[DFT-PBEsol] O2Te (space group P2_12_12_1): computed direct gap Eg,dir = 2.973 eV [measured: O2Te (alpha-O2Te (paratellurite), P41212): smallest direct gap = 3.79 eV (powder, diffuse reflectance spectroscopy)]
[DFT-PBE] titanium boride (TiB) (space group Pnma), (001) surface, film 11.3 angstroms in thickness: work function Φ = 3.70 eV
[DFT-PBEsol] Ta2NbWMo2 intermetallic (space group Cmm2), (010) surface, film 6.9 angstroms in thickness: mean density of states in a window of roughly ±0.2 eV centred on EF = 0.953 states/eV per atom
[DFT-PBEsol] K2MgCl4 (space group I4/mmm), (100) surface, 9.8 Å film: EA = 1.76 eV
[PBE0@PBE] AgAlSSe (space group Cc), (010) surface, film 4.2 angstroms in thickness: ionisation energy = 7.38 eV
[DFT-PBEsol] cobalt nickel boride (CoNiB2) (space group P2_1/m), (001) surface, film 16.0 angstroms in thickness: mean density of states in a window of roughly ±0.2 eV centred on EF = 0.484 states/eV per atom
[DFT-r2SCAN] molybdenum rhenium selenide (MoReSe4) (space group Cm), freestanding sheet, number of layers: 2: work function Φ = 4.33 eV
[rVV10] C (space group R-3m), freestanding sheet, number of layers: 2 (remark: doubtful): work function Φ = 4.32 eV [measured: C (P63/mmc): work function = 4.8 eV (film, 7 layers, Kelvin probe force microscopy in ultra-high vacuum)]